We ran PET-OMAD-S (machine-learned potential) on HfS4Ti [Cmmm] (remark: without LO-TO splitting) and found that its ω_max(Γ) is 408 cm-1. When Al4C2Si [R3m] is calculated with PET-OMat-S (machine-learned potential) (remark: without LO-TO splitting), the ω_max(Γ) is 806 cm-1. When Rb2Te [Fm-3m] (cell parameters taken from Rb2Se) is calculated with r2SCAN (remark: without LO-TO splitting), the ω_max(Γ) is 115 cm-1. We ran SevenNet-l3i5 (machine-learned potential) on NiWO4 [P2/c] (+3% uniaxial strain along [100], other dimensions held) (remark: not the ground state; without LO-TO splitting) and found that its ω_max(Γ) is 827 cm-1. When unstrained NiWO4 (P2/c) is measured, the highest zone-centre phonon is 887 cm⁻¹ (powder, Raman scattering). We ran MACE-MPA-0 (machine-learned potential) on Co2Pd [P-3m1] ((0001)-plane biaxial strain: -1%) (remark: without LO-TO splitting) and found that its ω_max(Γ) is 254 cm-1. We ran r2SCAN on S3W [Pm-3m] ((111)-plane biaxial strain: -1.2%) (remark: without LO-TO splitting) and found that its ω_max(Γ) is 379 cm-1. When a sheet of CuBr2 is calculated with PBE (remark: without LO-TO splitting), the ω_max(Γ) is 232 cm-1. We ran PBEsol on CoNiRu2 [P-6m2] (remark: without LO-TO splitting) and found that its ω_max(Γ) is 295 cm-1. When CuLiPt [Imma] is calculated with PBEsol (remark: without LO-TO splitting), the ω_max(Γ) is 350 cm-1. When Hg4S7SeZn4 [P3m1] (uniaxial strain ∥ [0001]: -4.5%) is calculated with Stillinger-Weber (force field) (remark: without LO-TO splitting), the ω_max(Γ) is 498 cm-1. When Cu2SSe [P3m1] is calculated with PET-MAD-S 1.6 (machine-learned potential) (remark: without LO-TO splitting), the ω_max(Γ) is 317 cm-1. When AgCuIn [P3m1] is calculated with MACE-MPA-0 (machine-learned potential) (remark: without LO-TO splitting), the ω_max(Γ) is 157 cm-1. When HfZrN2 [P4/mmm] is calculated with PBE (remark: doubtful; without LO-TO splitting), the ω_max(Γ) is 502 cm-1. When C2HfSi [P3m1] is calculated with PET-OMat-S (machine-learned potential) (remark: without LO-TO splitting), the ω_max(Γ) is 842 cm-1. When Al2In [I4/mmm] (under 8 GPa pressure) is calculated with PET-OMAD-S (machine-learned potential) (remark: without LO-TO splitting), the ω_max(Γ) is 314 cm-1. We ran SevenNet-l3i5 (machine-learned potential) on wurtzite CdTe [P6_3mc] (remark: without LO-TO splitting) and found that its ω_max(Γ) is 133 cm-1. When CdTe (F-43m) is measured, the highest zone-centre phonon is 141 cm⁻¹ (Raman scattering). We ran PBEsol on InGaAlSb3 [Imm2] (-2% biaxial strain in the (100) plane) (remark: without LO-TO splitting) and found that its ω_max(Γ) is 321 cm-1. We ran LDA on Al2N4ScY [P2/m] ((001)-plane biaxial strain: -0.5%) (remark: without LO-TO splitting) and found that its ω_max(Γ) is 699 cm-1. We ran rigid-ion Morse (force field) on MgO7Zn6 [C2/m] (remark: without LO-TO splitting) and found that its ω_max(Γ) is 689 cm-1. We ran PET-OMat-S (machine-learned potential) on HfZn6Zr [I4mm] (remark: without LO-TO splitting) and found that its ω_max(Γ) is 212 cm-1. We ran PBE+D3(BJ) on alpha-Mg ((10-10)-plane biaxial strain: +1.5%) (remark: without LO-TO splitting) and found that its ω_max(Γ) is 267 cm-1. In experiments on unstrained Mg (hcp, P63/mmc), the highest zone-centre phonon is 7.23 THz (290 K, Γ3+ mode, from force-constant fit to measured phonon data). When TiW [Pm-3m] is calculated with PBE (remark: without LO-TO splitting), the ω_max(Γ) is 239 cm-1. When rock salt NZr ((001) in-plane biaxial strain of +3%, no out-of-plane cell relaxation) is calculated with PBE (remark: without LO-TO splitting), the ω_max(Γ) is 465 cm-1. When O6Sc3Ti [P-62m] is calculated with SevenNet-l3i5 (machine-learned potential) (remark: without LO-TO splitting), the ω_max(Γ) is 600 cm-1.